First-principles data

tantala (#65), +5.4% shear strain between [100] and [010] | hybrid DFT (HSE06) | calculated energy band gap: 3.8 eV [observed: unstrained Ta2O5 (orthorhombic): band gap 4.1 eV]
zirconium niobium nitride ZrNbN2 (#51) | SevenNet-0 (machine-learned potential) | average volume per atom: 12 Å³ per atom
francium silver titanium telluride Fr2Ag2TiTe4 (#21) | PET-MAD-S 1.6+D3(BJ) (machine-learned potential) | bulk modulus B0: 22 GPa
Ni-Au-In compound NiAu2In4 (#166), on the lattice of PdAu2In4 | DFT-PBEsol (remark: without LO-TO splitting) | maximum zone-center phonon frequency (no LO-TO splitting): 208 1/cm
lutetium scandium indium fluoride LuScInF7 (#38) | DFT (r2SCAN) | electron band mass: 1.22 m0
Cu2ZnSnSe3Te (#8), -2.4% biaxial strain in the (001) plane | DFT (r2SCAN) | lattice constant a: 8.035 Å | lattice parameter b: 7.974 Å | c: 7.195 Å | theoretical density: 5.859 g/cm^3 | mean nearest-neighbour distance: 2.449 Å | shortest center-to-vertex distance in the Zn coordination polyhedron: 2.461 Å
Co-Ni-Ag compound CoNi2Ag (#166) | EAM (force field) | bulk modulus B0: 128 GPa
Ba2CaH6 (Fm-3m) | PET-OMAD-S+D3(BJ) (machine-learned potential) | lowest Γ-point phonon frequency excluding acoustic modes (imaginary reported as negative): -151.1 1/cm
hexagonal zinc sulphide | Stillinger-Weber (force field) | average volume per atom: 20 Å³ per atom [observed: volume 19.81 Å³/atom (diffraction)]
rubidium sodium aluminum fluoride Rb2NaAlF6 (#164) | hybrid DFT (HSE06) | theoretical density: 3.072 g/cm^3 | mean nearest-neighbour distance: 2.077 Å | lattice constant a: 6.077 Å | c: 5.661 Å | average of the 6 shortest interatomic distances from the Na site: 2.288 Å
magnesium nickel phosphide MgNiP (#129) | DFT (LDA) | ΔHf: -0.7 eV per atom
K2NaBi (F-43m) | MACE-MPA-0 (machine-learned potential) | average volume per atom: 36 Å³ per atom
strontium iridium bismuth oxide Sr2IrBiO6 (#2), on the lattice of Ba2IrBiO6 | DFT-PBEsol | average DOS within approximately ±0.2 eV of the Fermi level: 0.547 states/eV per atom | spin polarization near EF: -46.33 % | largest on-site spin moment: 0.748 Bohr magnetons
ordered Hg0.25Zn0.75Se0.5Te0.5 (#6) | hybrid DFT (HSE06) | average volume per atom: 28 Å³ per atom
Ge6S5Te (C2/m) | M05-2X | calculated direct band gap: 2.252 eV
Fe5Ge (Cmmm) | hybrid DFT (HSE06) | magnetic moment: 2.4 μB per atom
ruthenium carbide Ru2C (#58) | DFT (r2SCAN) | theoretical density: 10.46 g/cm^3 | mean nearest-neighbour distance: 2.057 Å | lattice constant a: 4.755 Å | lattice parameter b: 4.936 Å | c: 2.897 Å | average of the 3 shortest interatomic distances from the Ru site: 2.061 Å
Ti3Cu3SiGe2 (#189) | DFT (LDA) | calculated energy band gap: 0.0 eV
CdAlAsO (#29) | PBEsol0 | bulk modulus B0: 84 GPa
MgZnSe2 (P3m1), -1% uniaxial strain along [0001] | DFT (r2SCAN) | calculated energy band gap: 2.3 eV
ordered Mg0.75Zn0.25Se0.75Te0.25 (#6), on the lattice of Cd3ZnSe3Te | DFT-PBEsol | lowest Γ-point phonon frequency excluding acoustic modes (imaginary reported as negative): 48.88 1/cm
strontium gold germanide SrAuGe3 (#107) | SOGGA | calculated energy band gap: 0.0 eV
Ge3Bi2SeTe5 (R3m) | r²SCAN+rVV10 | theoretical density: 6.909 g/cm^3 | mean nearest-neighbour distance: 2.903 Å | lattice constant a: 4.193 Å | c: 64.07 Å | average of the 6 shortest interatomic distances from the Bi site: 3.137 Å
ordered Hf0.5Ti0.5Mn2 (#216) | DFT-PBEsol | lowest Γ-point phonon frequency excluding acoustic modes (imaginary reported as negative): 146.0 1/cm
ordered Al1.5Ga2.5CO4 (#1) | DFT-PBEsol | static dielectric constant κ: 7
titanium nitride Ti6N (#162), +1.5% biaxial strain in the (0001) plane | PET-OMat-S (machine-learned potential) | average volume per atom: 16 Å³ per atom
chromium carbide CrC4 (#128) | SCAN+rVV10 | average DOS within approximately ±0.4 eV of the Fermi level: 0.298 states/eV per atom | spin polarization near EF: 45.98 % | largest on-site spin moment: 2.935 Bohr magnetons
TiRuNiAl (P4mm) | vdW-DF-cx | average volume per atom: 13 Å³ per atom
Ag-Cu-Al compound Ag2CuAl (#10) | DFT-PBEsol | electrical resistivity at 300 K: 7 μΩ cm
Co-Ni-In compound Co2NiIn2 (#160) | AM05 | magnetic moment: 0.6 μB per atom
barium magnesium cadmium oxide Ba3Mg2CdO6 (#5) | optPBE-vdW | ΔHf: -2.6 eV per atom
magnesium ruthenium hydride Mg2RuH6 (#225) | DFT (r2SCAN) | calculated direct band gap: 3.465 eV